HSEsol run on MgZn2As2 [P-3m1] finished: theoretical bandgap energy = 0.69 eV
r²SCAN run on V₅O₄S [P6₃/mmc] finished: bulk modulus B = 167 GPa
r2SCAN, with PBEsol+U's ε∞ run on Ba3Sc2IrO9 [Immm] finished: low-frequency dielectric constant = 33.3
r²SCAN run on MgMo₂N₃ [P6₃/mmc] finished: volume per atom = 9.8 Å³ per atom
r²SCAN run on Ra₂PbTiO₆ [Fm3̄m], (3 1 1) surface plane finished: surface energy σ = 1.11 J/m2
r²SCAN run on SrMgMo₄O₁₄ [P1̄] finished: total magnetic moment per atom = 0.00 Bohr magnetons per atom
r²SCAN run on Ca₂YSiO [Pnma] finished: volume per atom = 20.4 Å³ per atom
r²SCAN run on Au₂Hg₃ [P4₁32] finished: theoretical bandgap energy = 0.00 eV
r2SCAN+rVV10 run on KTlSe [Pmn2₁] finished: total magnetic moment per atom = 0.00 Bohr magnetons per atom
HSE06 run on Hf(CN₂)₂ [Pbcn] finished: theoretical direct gap Eg^dir = 3.85 eV
r2SCAN+U run on LiFe₂Rh₃O₈ [R3̄m], (0001) surface plane finished: surface energy σ = 0.99 J/m2
r²SCAN run on Sc₃Zr₃TaN₈ [P2/m] finished: mass per unit volume = 6.36 g/cc, decomposition energy ΔEd (compound minus competing phases) = 54 meV atom⁻¹, cohesion energy = 6.90 eV per atom, total DOS at the Fermi energy = 0.19 per eV per atom
r²SCAN run on Sc2RuAl [Fm-3m] finished: bulk modulus B = 118 GPa
r2SCAN+rVV10 run on ordered Mg₀.₅Cd₀.₅Sb₂ [P2₁] finished: total magnetic moment per atom = 0.00 Bohr magnetons per atom
perturbation theory (r2SCAN) run on stannite Cu₂CdSiTe₄, temperature: 600, bands: hse06, carriers: holes, doping: 19 finished: ε∞ used in AMSET = 10.8
r2SCAN+rVV10 run on Mg₃VS₄ [Pm3̄m], (1 0 0) surface plane finished: surface energy σ = 0.71 J/m2
PBEsol run on Ni₃Hf₇S₁₄ [P3̄] (remark: the magnetic order is undecided) finished: largest atom-resolved magnetic moment = 0.16 Bohr magnetons, magnetic polarization J = 0.00 T, magnitude of the spin polarization at the Fermi level = 41 %, ferromagnetic stabilization energy relative to the lowest competing magnetic order = 1 meV per magnetic atom
LDA run on InGeTe2 [R-3m] finished: volume per atom = 26.7 Å³ per atom
r2SCAN+rVV10 run on CdGe₇Te₈ [R3m], temperature: 300 finished: largest principal value of the r2SCAN BTE lattice thermal conductivity tensor at 300 K = 1.33 W/(m·K), Tr(κL)/3 of the isotopically pure material at 300 K (BTE, r2SCAN functional) = 1.21 W/(m·K), 4ph scattering rate Γ_4ph normalised by the total rate for heat-carrying modes at 300 K (BTE with r2SCAN force constants) = 14.0 %, r2SCAN BTE mean free path Λ50 at 50% thermal conductivity accumulation at 300 K = 9.9 nm, lattice thermal conductivity along the a axis at 300 K from the Boltzmann transport equation with r2SCAN = 1.33 W/(m·K), lattice thermal conductivity along the b axis at 300 K (BTE, r2SCAN) = 1.33 W/(m·K)
r2SCAN+U run on BeNiO2 [Fdd2] finished: mass per unit volume = 4.75 g/cc, decomposition energy ΔEd (compound minus competing phases) = 175 meV atom⁻¹
r2SCAN+U run on RbNi₂GaO₆ [C2/m], (0 0 1) surface plane, spin-paired calculation finished: IP = 3.61 eV
r²SCAN run on Cu₂MgSnS₄ [I4̄2m] finished: formation energy per atom = -0.73 eV per atom
HSE06 run on Al6C5 [R-3c] finished: theoretical bandgap energy = 0.00 eV
r2SCAN+rVV10 run on In₇Ir₉S₂₄ [C2/m] finished: total magnetic moment per atom = 0.00 Bohr magnetons per atom
PBE0, of the electrons alone, at long wavelengths run on LuBO3 [P63/m] finished: birefringence Δn = 0.011, RI = 1.643
r²SCAN run on TaNb₆Al [Pmm2], (2 1 0) surface plane finished: workfunction = 4.12 eV
r2SCAN+U run on Ba₁₂Ni₁₁O₃₃ [R32] (remark: the magnetic order is undecided) finished: largest atom-resolved magnetic moment = 1.69 Bohr magnetons, magnetic polarization J = 0.03 T, ferromagnetic stabilization energy relative to the lowest competing magnetic order = 0.0 meV per magnetic atom
r²SCAN run on Mg₇Si₈O₂₂(O₂) [C2/m] finished: total magnetic moment per atom = 0.00 Bohr magnetons per atom
r²SCAN run on HfTa₂Sb [P4₂/mmc], (2 1 2) surface plane finished: surface energy σ = 1.65 J/m2
phonons alone in r2SCAN, at 300 K run on Mg₂CuIn [P4/mmm], spin-orbit: if heavy finished: intrinsic (phonon-limited) resistivity ρe-ph at T = 300 K (r²SCAN plus SOC correction, if any) = 7.07 μΩ cm, electron λ_mfp (300 K, r2SCAN, any SOC correction applied) = 14.7 nm
evGW0 run on cubic YOF [F4̄3m] finished: theoretical bandgap energy = 8.61 eV; vs observed: YOF (R-3m): band gap = 7.2 eV (powder)
HSE06 run on Ag₂Hg₂AsI₂Br [P4̄m2] finished: theoretical bandgap energy = 1.09 eV